Simulation summary

Hf2Ti2S5Se3 in Pm, Te incorporated on the Se sublattice (site 1 of 3), 1 in 6; LC-ωPBE+SOC; calculated maximum gap around the Fermi energy 4.549 eV; calculated E_LUMO − E_HOMO 4.549 eV
InClBr2 in C2, neutral Cl on the Br site (site 1 of 2), 32-atom cell; HSE06+D3(BJ); calculated maximum gap around the Fermi energy 3.904 eV; calculated E_LUMO − E_HOMO 3.904 eV
In3Ga2N5 in I-4m2, O substituting for N (next to 4 Ga), 1 in 25; HSE; calculated maximum gap around the Fermi energy 0.904 eV; calculated E_LUMO − E_HOMO 0.000 eV
Ca7Mg2N6 in C2/m, S incorporated on the N sublattice (5-fold site), 1 in 12; GGA-PBEsol; calculated maximum gap around the Fermi energy 0.832 eV; calculated E_LUMO − E_HOMO 0.000 eV
BaMnS2O8 in P321, neutral Li interstitial, 36-atom cell; r2SCAN+rVV10; calculated maximum gap around the Fermi energy 3.566 eV; calculated E_LUMO − E_HOMO 0.000 eV
Ge3Si3N8 in P-6, neutral native Si interstitial, 28-atom cell; optB88-vdW; calculated maximum gap around the Fermi energy 2.806 eV; calculated E_LUMO − E_HOMO 0.305 eV
PdN2O6, neutral N vacancy defect in a sheet, 36-atom cell; GGA-PBEsol; calculated maximum gap around the Fermi energy 0.788 eV; calculated E_LUMO − E_HOMO 0.788 eV
Ge3Si in R3m, neutral Ge vacancy defect (site 4 of 6), 72-atom cell; HSE; calculated maximum gap around the Fermi energy 0.508 eV
Cd2HgS3 in P63mc, neutral S-on-Hg antisite, 36-atom cell; PBEsol0; calculated maximum gap around the Fermi energy 1.929 eV; calculated E_LUMO − E_HOMO 1.929 eV
BaCe2ZnS5 in I4/mcm; r2SCAN0 (remark: doubtful); calculated maximum gap around the Fermi energy 2.555 eV
GeSi4C4Sn in I-4, Pb incorporated on the Ge sublattice, 1 in 4; HSE; calculated maximum gap around the Fermi energy 1.377 eV; calculated E_LUMO − E_HOMO 1.377 eV
Y4N2S2Se in C2/m, neutral Se on the S site, 27-atom cell; HSE; calculated maximum gap around the Fermi energy 2.282 eV; calculated E_LUMO − E_HOMO 2.282 eV
Cd4ZnSeTe4 in Cm; HSE; calculated maximum gap around the Fermi energy 1.498 eV; calculated E_LUMO − E_HOMO 1.498 eV
MgZn7S4Se4 in P1, Hg incorporated on the Zn sublattice (site 2 of 7), 1 in 14; r2SCAN+D3(BJ)-ATM; calculated maximum gap around the Fermi energy 1.958 eV; calculated E_LUMO − E_HOMO 1.958 eV
orthorhombic Ba2SiO4 in Pnma, Fe incorporated on the Si sublattice, 1 in 4; HSE; calculated maximum gap around the Fermi energy 2.280 eV; calculated E_LUMO − E_HOMO 2.280 eV; net μ_spin per cell 4 Bohr magnetons; maximum atom-resolved spin moment 3.045 Bohr magnetons
MgZn2Te3 in I-4m2, neutral Mg on the Zn site, 30-atom cell; DD-RSH-CAM; calculated maximum gap around the Fermi energy 2.930 eV; calculated E_LUMO − E_HOMO 2.930 eV
kyanite (Al2SiO5) in P-1, Cd substituting for Al (site 2 of 4), 1 in 8; r²SCAN; calculated maximum gap around the Fermi energy 5.162 eV; calculated E_LUMO − E_HOMO 0.163 eV; vs experiment: undoped Al2SiO5 (kyanite, P-1): band gap 9.4 eV (300 K, normal-incidence specular reflectance)
SrAsH in R3m, neutral H vacancy defect, 48-atom cell; HSE; calculated maximum gap around the Fermi energy 1.277 eV; calculated E_LUMO − E_HOMO 0.000 eV
Mg2BeCdS4 in R3m, neutral Mg on the Be site (site 1 of 2), 64-atom cell; DD-r2SCANH; calculated maximum gap around the Fermi energy 4.038 eV; calculated E_LUMO − E_HOMO 4.038 eV
LiF in Fm-3m, neutral native Li interstitial, 32-atom cell; HSE06@PBE; calculated maximum gap around the Fermi energy 8.808 eV; calculated E_LUMO − E_HOMO 2.089 eV; net μ_spin per cell 1 Bohr magnetons; maximum atom-resolved spin moment 0.067 Bohr magnetons; vs experiment: undoped LiF (Fm-3m): band gap 13.6 eV (direct, at zone centre)
zincblende SiGe, Cu incorporated on the Si sublattice, 1 in 27; TASK; calculated maximum gap around the Fermi energy 0.603 eV; calculated E_LUMO − E_HOMO 0.000 eV; vs experiment: Si0.5Ge0.5 (alloy, amorphous): optical gap 1.45 eV (film, hydrogenated a-Si,Ge:H, about 50 at.% Ge, glow discharge, Tauc plot)
Mg6SiO8 in Fm-3m, neutral Mg vacancy defect, 60-atom cell; GGA-PBEsol; calculated maximum gap around the Fermi energy 4.770 eV; calculated E_LUMO − E_HOMO 0.000 eV
Ga4Al3As7 in Imm2, S substituting for As (site 4 of 7), 1 in 14; HSE; calculated maximum gap around the Fermi energy 1.540 eV; calculated E_LUMO − E_HOMO 0.000 eV
GaAl5N5P in Cm, neutral N vacancy defect (site 4 of 5), 36-atom cell; HSE (remark: doubtful: a hybrid seldom loses a moment, so this one has probably kept a false state from its start); calculated maximum gap around the Fermi energy 0.582 eV; calculated E_LUMO − E_HOMO 0.000 eV; net μ_spin per cell 0.000 Bohr magnetons; maximum atom-resolved spin moment 0.000 Bohr magnetons
cubic BaF2; HSE; calculated maximum gap around the Fermi energy 8.766 eV; calculated E_LUMO − E_HOMO 8.766 eV; vs experiment: band gap 10.5 eV
zincblende HgTe, Sb incorporated on the Hg sublattice, 6.25% Sb; HSE; calculated maximum gap around the Fermi energy 0.489 eV; calculated E_LUMO − E_HOMO 0.000 eV; vs experiment: undoped HgTe (F-43m): band gap 0.0 eV (300 K)
Cd3Zn3SSe5 in P1, neutral native S interstitial, 24-atom cell; r²SCAN; calculated maximum gap around the Fermi energy 1.096 eV; calculated E_LUMO − E_HOMO 1.096 eV
Al2TaNbO8 in Cm, neutral O vacancy (site 2 of 8), 36-atom cell; HSE; calculated maximum gap around the Fermi energy 2.984 eV; calculated E_LUMO − E_HOMO 2.317 eV
Hf3GeO8 in P2/m, neutral Hf vacancy defect (site 2 of 2), 24-atom cell; CAM-B3LYP (remark: doubtful); calculated maximum gap around the Fermi energy 4.718 eV
LiNbO3-type ZnSnO3 in R3c, Be substituting for Sn, 1 in 8; PBE0; calculated maximum gap around the Fermi energy 2.074 eV; calculated E_LUMO − E_HOMO 1.809 eV; net μ_spin per cell 2 Bohr magnetons; maximum atom-resolved spin moment 0.471 Bohr magnetons; vs experiment: undoped ZnSnO3 (R3c): band gap 3.4 eV
Föppl-structure LiO, W incorporated on the Li sublattice (site 2 of 2), 1 in 16; DFT-LDA (remark: doubtful: the moment doesn't fit the electron count, so bands are partly filled on this k-mesh); calculated maximum gap around the Fermi energy 1.796 eV; calculated E_LUMO − E_HOMO 0.000 eV; vs experiment: undoped LiO (P63/mmc): optical gap 3.0 eV (powder, 295 K, UV/Vis diffuse reflectance)
BaSr3O4 in Pm-3m; BEEF-vdW; calculated maximum gap around the Fermi energy 2.784 eV; calculated E_LUMO − E_HOMO 2.784 eV